Calculated properties

We ran HSE on Nb₂CrFe in Fm3̄m (remark: doubtful) and found that its mean Fermi velocity ⟨vF⟩ is 5.822 10⁵ m/s.
We ran r²SCAN on InGaAs2 in Pmm2 and found that its density of states within about 0.2 eV of the Fermi energy is 0.358 states/eV per atom.
When ordered CdS₀.₆Te₀.₄ in C2 is calculated with Stillinger-Weber (force field), the incompressibility is 52 GPa.
When SrGeAs₂O₈ in C2/m is calculated with HSE, the calculated bandgap energy is 4.96 eV.
We ran GGA-PBEsol on La₃YLu₂Sb₃Bi₃ in Cm and found that its formation enthalpy is -1.05 eV/atom.
When Ba2LuAuO6 in Fm-3m is calculated with PET-MAD-S 1.6+D3(BJ) (machine-learned potential) (remark: without LO-TO splitting), the ω_max(Γ) is 696 cm⁻¹.
We ran SevenNet-l3i5 (machine-learned potential) on Cs2Ga2SeTe3 in C2 and found that its lowest q = 0 optical phonon frequency ν_opt (minus sign if imaginary) is 28.52 cm⁻¹.
We ran HSE on Cd₃IrAu₂ in P4/mmm (remark: doubtful: it includes the strain energy of another functional's geometry) and found that its formation enthalpy is -0.07 eV/atom.
When L12 Pt₃Sn in Pm3̄m ((111) biaxial strain, ε = -0.5%) is calculated with SCAN, the calculated bandgap energy is 0.00 eV.
When magnesium indium selenide (MgIn₂Se₄) in I4̄ is calculated with GGA-PBEsol (remark: doubtful), the average electronic part of the relative permittivity is 7.063 and the n_avg (long-wavelength limit, mean over directions) is 2.658.
We ran OFR2 on kesterite-type copper zinc germanium sulfide and found that its formation enthalpy is -0.53 eV/atom.
We ran GGA-PBEsol on Cs2OsO2F4 in C2/m (+1.2% uniaxial strain along [001]) (remark: doubtful) and found that its static dielectric constant ε0 is 8.8.
We ran r²SCAN on W₂Mo₂Ir₃Pt in Cmm2 and found that its bulk resistivity at room temperature is 12.2 μΩ cm.
When Ca₄Sc₂Ga₄O₁₃ in I4̄2m is calculated with HSE, the calculated bandgap energy is 4.92 eV.
When ordered In₀.₅Al₀.₅P in I4̄2d ((001) biaxial strain, ε = +1.5%) is calculated with HSE, the calculated minimum direct band gap is 2.177 eV, the E_strain is 3.628 meV per atom and the ⟨σ∥⟩ (tension positive) is 1.670 GPa. Experimentally, In0.5Al0.5P (alloy, F-43m) has a smallest direct gap of 2.69 eV (film, 5 K).
When Ge3P2As in C2/m is calculated with PET-OMAD-S (machine-learned potential), the volume is 20.8 Å³/atom.
When ZnSiN2 in R-3m (+0.5% uniaxial strain along [11-20]) is calculated with GGA-PBEsol, the calculated bandgap energy is 2.20 eV.
When MoRh₂ in Immm is calculated with GGA-PBEsol, the VRH Poisson's ratio is 0.298, the longitudinal sound velocity vl (polycrystalline) is 6.362 km/s, the transverse acoustic velocity vT in polycrystalline form is 3.411 km/s and the θD from elastic constants is 470.3 K.
When Al₃NP₂ in Imm2 is calculated with GGA-PBEsol (remark: doubtful: the gap is so narrow that the bands may be inverted), the hole eff. mass (directional harmonic avg.) is 0.497 mₑ.
When TaWMo2N4 in Amm2 is calculated with PET-OMat-S (machine-learned potential), the formation enthalpy is -0.58 eV/atom.
We ran rVV10 on ZrPtSSe₃ in Pm and found that its G_VRH is 21.24 GPa, its isotropic Young's modulus in the Voigt–Reuss–Hill (VRH) scheme is 54.18 GPa and its VRH Poisson's ratio is 0.275.
We ran HSE on Ga5AlPSb5 in P3m1 (on the lattice of Ga5AlPAs5) and found that its calculated bandgap energy is 0.00 eV.
When W₂Ru₅Ag in Amm2 is calculated with r²SCAN, the density ρ is 14.19 g/cm³, the average nearest-neighbor distance ⟨dNN⟩ is 2.674 angstrom, the a is 4.379 angstrom, the cell parameter along the b axis is 5.544 angstrom, the cell length c is 9.456 angstrom and the ⟨dNN⟩ (Ag site, 12-fold coordination) is 2.739 angstrom.
We ran HSE on BaSnTe₂ in R3̄m and found that its calculated minimum direct band gap is 1.808 eV.
We ran HISS on barium hexafluorosilicate (BaSiF₆) in R3̄m (+3% strain along [0001], no Poisson relaxation) and found that its calculated minimum direct band gap is 11.16 eV, its E_strain is 4.063 meV per atom and its axial stress under uniaxial loading (tensile positive) is 3.061 GPa.
We ran LAK on L12 VPd₃ (+1.5% uniaxial deformation along [111]) (remark: not the ground state) and found that its density of states within about 0.2 eV of the Fermi energy is 1.225 states/eV per atom, its mean Fermi velocity ⟨vF⟩ is 2.543 10⁵ m/s, its spin polarization P close to the Fermi level is 76.37 % and its maximum atom-resolved spin moment is 1.791 μ_B.
When Y2Ru3Cu in R-3m is calculated with GGA-PBEsol, the incompressibility is 164 GPa.
When SnPSe in Immm is calculated with HSE, the calculated minimum direct band gap is 1.137 eV and the hole eff. mass (directional harmonic avg.) is 0.622 mₑ.
We ran r²SCAN on Lu₂GaAl₂N₅ in I4̄m2 and found that its formation enthalpy is -1.33 eV/atom.
We ran r²SCAN on Al3PAsSb in P3m1 and found that its conduction-band effective mass is 0.33 mₑ.
When ordered PtSe₀.₅S₀.₅ in Fmmm is calculated with optB88-vdW, the maximum phonon frequency at Γ (simulation cell) is 377.5 cm⁻¹ and the alloy formation enthalpy from the P42/mmc parent compounds PtS and PtSe is 26.63 meV per atom.
We ran PET-OMAD-S (machine-learned potential) on Ge₂SnTe₃S in Cm and found that its volume is 27.6 Å³/atom.